Computed values

KNaLi2Be4P4 [C2/m] by PET-MAD-S 1.6 (machine-learned potential) → volume 16.6 Å³/atom
intermetallic PtSn [P2_13] by DFT (PBEsol) → volume 19.5 Å³/atom [measured: PtSn (P63/mmc): volume = 19.81 Å³/atom (diffraction)]
Li2CdGeSe2Te2 [C2] by hybrid DFT (HSE06) → volume 27.6 Å³/atom
Hg3Zn2Te5 [Imm2] by DFT (r2SCAN) → volume 32.5 Å³/atom
Mg6S5Te [Cm] by DFT (PBEsol) → volume 24.1 Å³/atom
Ta4SbAs7 [P1] by DFT (PBEsol) → volume 18.2 Å³/atom
Pt4Si [I4/m] by LAK → volume 16.2 Å³/atom
V2AlC MAX phase [P6_3/mmc], +1.5% [1-100] uniaxial strain by optB88-vdW → volume 12.3 Å³/atom
ZrSnS3Te [P3m1] by r2SCAN+D3(BJ) → volume 25.2 Å³/atom
niobium palladium phosphide (NbPd2P2) [P-3m1] by DFT (r2SCAN) → volume 15.8 Å³/atom
calcium magnesium copper phosphide (Ca3Mg2Cu2P4) [P-3m1] by optPBE-vdW → volume 20.1 Å³/atom
RuSi [Immm] by DFT (r2SCAN) → volume 13.3 Å³/atom
BaPO3 [C2/m] by DFT (r2SCAN) → volume 13.6 Å³/atom
intermetallic MoPd4 [R-3m] by SevenNet-0 (machine-learned potential) → volume 15.4 Å³/atom
indium aluminum gallium sulfide (In2AlGaS4) [Cm] by PET-MAD-S 1.6 (machine-learned potential) → volume 24.3 Å³/atom
chalcopyrite LiInTe2 by DFT (PBEsol) → volume 32.4 Å³/atom
barium copper silver oxide (Ba2Cu3AgO4) [C2/m], pressure: 4.5 GPa by DFT (PBEsol) → volume 15.6 Å³/atom
GeB [Iba2] by SG4 → volume 12.7 Å³/atom
intermetallic Mg5Zn [P-6m2] by mBEEF → volume 20.9 Å³/atom
In4P3Sb [Amm2] by hybrid DFT (HSE06) → volume 27.9 Å³/atom
CdSiF6 [R-3], (10-10)-plane biaxial strain: +2% by DFT (PBEsol) → volume 13.1 Å³/atom
GeTe2 [I4/mmm] by r2SCAN+rVV10 → volume 29.6 Å³/atom
MgO [I4/m] by PET-OMat-S+D3(BJ) (machine-learned potential) → volume 14.2 Å³/atom [measured: MgO (Fm-3m): volume = 9.34 Å³/atom (diffraction)]
mercury cadmium zinc oxide (Hg2CdZnO4) [I-42m] by PET-OMat-S (machine-learned potential) → volume 16.5 Å³/atom
SnGe3Si6 [Imm2] by r2SCAN+rVV10 → volume 22.0 Å³/atom
silver copper gold antimonide (Ag4Cu3AuSb4) [I-42m] by DFT (r2SCAN) → volume 19.5 Å³/atom
PbCd4Te2Se3 [Cm] by DFT (PBEsol) → volume 31.6 Å³/atom
intermetallic VNi [P2/m] by SevenNet-l3i5 (machine-learned potential) → volume 11.8 Å³/atom
Y2Sc2CAs2 [I4/mmm] by DFT (r2SCAN) → volume 20.2 Å³/atom
niobium tantalum carbide (NbTa2C2) [R-3m] by MACE-MPA-0 (machine-learned potential) → volume 12.9 Å³/atom
Cs2Be2Br3Cl3 [P1] by DFT (r2SCAN) → volume 31.9 Å³/atom
In4GaP4Bi [Imm2] by r2SCAN+SOC → volume 26.8 Å³/atom